DFT results

Calculations on anatase-type ZrO2 [I41/amd] (+2% biaxial strain in the (001) plane) with SevenNet-0 (machine-learned potential) yield a volume of 15 Å³ per atom. Measurements on unstrained ZrO2 (P21/c) find a volume of 11.73 Å³/atom (298 K, diffraction).

With MACE-MPA-0+D3(BJ) (machine-learned potential), we obtain for In<sub>4</sub>PAsSb<sub>2</sub> [P3m1] ((0001)-plane biaxial strain: -1.5%) a volume of 30 Å³ per atom.

With LDA, we obtain for PbMg<sub>2</sub>SbBr<sub>3</sub> [P4/mmm] a volume of 28 Å³ per atom.

With MACE-MPA-0 (machine-learned potential), we obtain for CrCTe [Pmn2<sub>1</sub>] ((010)-plane biaxial strain: +1%) a volume of 15 Å³ per atom.

With PET-OMAD-S (machine-learned potential), we obtain for cubic potassium hexachlorostannate [Fm-3m] a volume of 27 Å³ per atom. Experimentally, K2SnCl6 (Fm-3m) has a volume of 27.64 Å³/atom (diffraction).

With PBEsol, we obtain for D023 InPd<sub>3</sub> (I4/mmm starting geometry (form 1)) a volume of 16 Å³ per atom.

With MACE-MPA-0 (machine-learned potential), we obtain for Nb<sub>8</sub>C<sub>3</sub>N<sub>5</sub> [Amm2] a volume of 11 Å³ per atom.

With MEAM (force field), we obtain for CoFeMn<sub>2</sub> [P4/mmm] a volume of 12 Å³ per atom.

Calculations on Zn3SSeTe [P3m1] (ε_biax = -1.5% in the (0001) plane) with PBE+D3(BJ) yield a volume of 23 Å³ per atom.

Calculations on hcp Ag [P63/mmc] with LDA yield a volume of 16 Å³ per atom. As measured, it has a volume of 17.81 Å³/atom (diffraction).

Calculations on Bi<sub>2</sub>Se<sub>3</sub>O<sub>10</sub> [C2/c] ((001)-plane biaxial strain: -2.4%) with PET-MAD-S 1.6 (machine-learned potential) yield a volume of 14 Å³ per atom. Measurements on unstrained Bi2Se3O10 (C2/c) find a volume of 14.59 Å³/atom (173 K, diffraction).

With PET-OMAD-S (machine-learned potential), we obtain for TiNbSnSrO<sub>6</sub> [F-43m] ((001)-plane biaxial strain: +0.75%) a volume of 13 Å³ per atom.

Calculations on YScO3 [P63/mmc] (-1.5% biaxial strain in the (0001) plane) with LAK yield a volume of 14 Å³ per atom.

Calculations on Ga<sub>3</sub>YN<sub>4</sub> [P3m1] with PET-OMat-S (machine-learned potential) yield a volume of 13 Å³ per atom.

With MS2, we obtain for rock-salt InN [Fm-3m] a volume of 13 Å³ per atom. In experiments on InN (P63mc), the volume is 15.39 Å³/atom (diffraction).

Calculations on wurtzite aluminum antimonide [P6<sub>3</sub>mc] (under uniaxial strain of -2.25% in the [0001] direction) with r²SCAN+D3(BJ) yield a volume of 29 Å³ per atom. In experiments on unstrained AlSb (F-43m), the volume is 28.86 Å³/atom (diffraction).

With SevenNet-0 (machine-learned potential), we obtain for Pb2HfSnO6 [I4mm] a volume of 14 Å³ per atom.

Calculations on ScAlO<sub>3</sub> (scandium aluminate) [C2/c] (4 GPa) with PBE yield a volume of 10 Å³ per atom. In the lab, ScAlO3 (Pnma) at ambient pressure shows a volume of 9.30 Å³/atom (diffraction).

Calculations on Mn<sub>2</sub>Ba<sub>3</sub>Se<sub>8</sub> [R-3m] with PBEsol yield a volume of 27 Å³ per atom.

With PET-MAD-S 1.6 (machine-learned potential), we obtain for GaAs (gallium arsenide) [P4/mmm] a volume of 20 Å³ per atom. As measured, GaAs (F-43m) has a volume of 22.59 Å³/atom (diffraction).

With PBEsol, we obtain for L10 FeNi (15 GPa) a volume of 10 Å³ per atom. Experiment gives FeNi (P4/mmm) at ambient pressure a volume of 11.49 Å³/atom (diffraction).

Calculations on CuZr [Pm-3m] (-1% biaxial strain in the (111) plane) with EAM (force field) yield a volume of 17 Å³ per atom.

With PET-OMat-S (machine-learned potential), we obtain for VTaS<sub>5</sub> [Pm] a volume of 22 Å³ per atom.

With SevenNet-0+D3(BJ) (machine-learned potential), we obtain for GaN (gallium nitride) a volume of 12 Å³ per atom. When it is measured, the volume is 11.52 Å³/atom (diffraction).

With GFN1-xTB (tight binding), we obtain for AlGa<sub>5</sub>N<sub>6</sub> [P31m] (under uniaxial strain of -1% in the [11-20] direction) a volume of 13 Å³ per atom.

With PBEsol, we obtain for SnTiCaSrO<sub>6</sub> [Pmmm] (10 GPa) a volume of 12 Å³ per atom.

Calculations on Al<sub>2</sub>NiRu [P4mm] (under uniaxial strain of +1% in the [001] direction) with PBE yield a volume of 13 Å³ per atom.

With r²SCAN+D3(BJ), we obtain for InAs (indium arsenide) ((001)-plane biaxial strain: -1.6%) a volume of 28 Å³ per atom. When unstrained InAs (F-43m) is measured, the volume is 27.79 Å³/atom (diffraction).

Calculations on Mg<sub>3</sub>B<sub>5</sub>C [Amm2] ((010)-plane biaxial strain: -1.2%) with PET-OMAD-S (machine-learned potential) yield a volume of 9 Å³ per atom.

With PBEsol, we obtain for Cs<sub>3</sub>BrI<sub>2</sub> [I4/mmm] ((001)-plane biaxial strain: -2.25%) a volume of 51 Å³ per atom.

With PBE, we obtain for Pb<sub>4</sub>Mg<sub>2</sub>S<sub>5</sub>Se [P3m1] a volume of 32 Å³ per atom.

Calculations on SnSi5 [P3m1] (+1% biaxial strain in the (0001) plane) with GFN1-xTB (tight binding) yield a volume of 24 Å³ per atom.